Calculated properties

CsRb2KS2 (P-4m2), +3.6% uniaxial strain along [100]; DFT-LDA; calculated smallest direct gap: 1.742 eV
Ga2AlN3 (I-4m2), +1.6% uniaxial strain along [110], other dimensions held; DFT (r2SCAN); calculated smallest direct gap: 2.762 eV [lab value: Ga2AlN3 (alloy, P63mc): band gap 4.09 eV (film, photoluminescence peak)]
rhombohedral WS2, biaxially strained by +1.5% in the (0001) plane; HSE12s; calculated smallest direct gap: 1.989 eV [lab value: unstrained WS2 (3R, R3m): smallest direct gap 2.06 eV (77 K, A exciton transition energy, exciton binding not added)]
zinc-blende BeO, biaxially strained by -3% in the (001) plane; hybrid DFT (HSE06); calculated smallest direct gap: 9.789 eV [lab value: unstrained BeO (wurtzite, P63mc): band gap 10.6 eV]